We ran r²SCAN+D3(BJ) on 3R-TaSe2 (space group R3m) and found that its volume is 22.1 Å³/atom. Experiment gives TaSe2 (P63/mmc) a volume of 21.75 Å³/atom (diffraction). We ran rSCAN on Hf₂ZrVSi₄ (space group Pmmm) (at 12 GPa) and found that its computed band gap is 0.00 eV. We ran DFT (LDA) on GaAlSb₂ (space group Cm) (-1.6% uniaxial deformation along [001]) and found that its longest distance from Ga to its first shell of neighbours is 2.630 Å and its mean transverse strain is 0.488 %. We ran DFT-PBE on KYAu₂Al₂ (space group Cm) and found that its formation energy is -0.35 eV/atom. We ran MACE-MPA-0 (machine-learned potential) on MgZn₃Te₄ (space group Cm) and found that its volume is 31.1 Å³/atom. We ran PET-OMAD-S (machine-learned potential) on Ga₃AlN₃P (space group P3m1) (remark: without LO-TO splitting) and found that its highest zone-center phonon is 649 cm-1. When AuCu3-type YPt₃ is calculated with DFT-PBEsol, the lowest optical phonon at the zone centre (negative if imaginary) is 122.9 cm⁻¹. We ran DFT (LDA) on rhombohedral perovskite BiAlO₃ and found that its formation energy is -2.53 eV/atom. We ran PBE+D3(BJ) on cadmium dichloride (space group P3̄m1) and found that its static dielectric constant is 7.1. When Ni₄GeSi₃ (space group Pm) (+1% biaxial strain parallel to (001)) is calculated with DFT-PBE, the lattice constant a is 5.309 Å, the lattice constant b is 3.399 Å, the lattice constant c is 5.649 Å, the density is 6.381 g/cm³, the mean distance to the nearest neighbour is 2.312 Å and the shortest distance from Ni to its first shell of neighbours is 2.288 Å. When In2NP (space group P-6m2) is calculated with optB88-vdW (remark: doubtful: it includes the strain energy of another functional's geometry), the formation energy is 0.60 eV/atom. We ran HSE06@PBE on SnZnO2 (space group P4mm) (at 2 GPa) and found that its computed smallest direct gap is 1.582 eV. When ScInAl2N4 (space group I-4) is calculated with MACE-MPA-0 (machine-learned potential), the shear modulus (Hill average) is 67.50 GPa, the Young's modulus (Hill average) is 176.9 GPa, the elastic constant C11 is 211.6 GPa, the elastic constant C12 is 127.5 GPa, the elastic constant C13 is 132.7 GPa and the elastic constant C33 is 192.0 GPa. We ran DFT-PBE on Pt2GeSi (space group P4/mmm) (at 4 GPa) (remark: doubtful) and found that its lattice constant c is 6.841 Å and its longest distance from Pt to its first shell of neighbours is 2.998 Å. We ran DFT-PBEsol on In₂AlAs₃ (space group P3m1) (-2.4% uniaxial deformation along [112̄0]) and found that its lattice constant a is 4.206 Å, its lattice constant c is 10.35 Å, its density is 5.130 g/cm³, its mean distance to the nearest neighbour is 2.529 Å, its shortest distance from In to its first shell of neighbours is 2.588 Å and its longest distance from In to its first shell of neighbours is 2.636 Å. When Li₁₂Mn₄SO₁₁ (space group Amm2) is calculated with r²SCAN+rVV10 (remark: not the ground state), the largest spin moment on one atom is 3.093 μB. When WTi₄C₅ (space group R3̄m) (-2.25% biaxial strain parallel to (0001)) is calculated with DFT-PBEsol, the lattice constant a is 2.970 Å, the lattice constant c is 37.91 Å, the density is 7.488 g/cm³, the mean distance to the nearest neighbour is 2.124 Å, the shortest distance from W to its first shell of neighbours is 2.142 Å and the longest distance from W to its first shell of neighbours is 2.142 Å. We ran DFT-PBE on RhCo (space group Pm3̄m) and found that its density of states within about 0.2 eV of the Fermi level is 1.398 states/eV per atom, its mean Fermi velocity is 3.142 10⁵ m/s, its spin polarisation near the Fermi level is -76.00 %, its largest spin moment on one atom is 2.098 μB and its energy relative to the CuPt type structure is 87.66 meV/atom. When Ga₃P₂As (space group Imm2) is calculated with DFT-PBEsol, the computed smallest direct gap is 1.289 eV. When Ga₂CS (space group R3m) is calculated with DFT-PBE, the electron effective mass is 0.32 m_e. We ran DFT-r2SCAN on Hf₂ZrAl (space group Pmm2) ((010) plane strained biaxially by +1.6%, remaining dimensions unchanged) and found that its computed band gap is 0.00 eV. When CdInGaTe4 (space group P222) is calculated with DFT-r2SCAN, the electron effective mass is 0.14 m_e. When Mn₃Fe₃Sn₂ (space group P4mm) is calculated with PET-OMat-S (machine-learned potential) (remark: without LO-TO splitting), the highest zone-center phonon is 255 cm-1. When Y₃InGaN₅ (space group R3m) is calculated with r²SCAN+rVV10, the electron effective mass is 0.46 m_e. We ran MACE-MPA-0+D3(BJ) (machine-learned potential) on PrBiTe₂Cl₂ (space group P4mm) (+1% strain along [110], no Poisson relaxation) and found that its energy relative to the unstrained cell is 0.800 meV/atom and its uniaxial stress, positive in tension is 0.905 GPa. We ran MACE-MPA-0 (machine-learned potential) on TaTi2C2Si (space group P3m1) and found that its volume is 12.3 Å³/atom. We ran DFT (LDA) on Sn₄C₃Ge (space group P3m1) and found that its volume is 17.7 Å³/atom. We ran SevenNet-0 (machine-learned potential) on Cs₂LiMnC₆N₆ (space group Fm3̄m) (-2% uniaxial deformation along [110]) and found that its energy relative to the unstrained cell is 0.114 meV/atom and its uniaxial stress, positive in tension is -0.132 GPa. We ran optB88-vdW on WMoSe₂Te₂ (space group P3m1) ((0001) plane strained biaxially by +2%, remaining dimensions unchanged) and found that its energy relative to the unstrained cell is 10.45 meV/atom and its mean in-plane stress, positive in tension is 3.292 GPa. We ran DFT-PBE on V₆Co₇Ge₁₆ (space group Fm3̄m) and found that its magnetic moment is 0.26 μB/atom. When lanthanum scandium oxide (space group P3m1) is calculated with HSE03, the computed smallest direct gap is 5.056 eV. When LaScO3 (Pnma) is measured, the band gap is 6.0 eV (onset of optical conductivity). We ran DFT-r2SCAN on Pb₃S₂Se (space group I4/mmm) and found that its volume is 27.4 Å³/atom.